DFT results

Formula; Space group; System; lab value; Functional; Remark; Result
Li3IrO4; Cmmm; -; -; DFT-LDA; "not the ground state; doubtful"; heat of formation -1.79 eV atom⁻¹
WV2C2Si; P63/mmc; -; -; SCAN+rVV10; -; heat of formation -0.28 eV atom⁻¹
rock-salt TaC; Fm-3m; -0.8% biaxial strain in the (110) plane; unstrained TaC (Fm-3m): volume = 11.04 Å³/atom (diffraction); PET-OMat-S (machine-learned potential); -; V/N 11.1 Å3/atom
Ta8In; I4/mmm; on the lattice of Ta8Al; -; DFT (PBEsol); -; lowest optical-branch frequency at the BZ center (negative for an imaginary mode) 74.18 cm⁻¹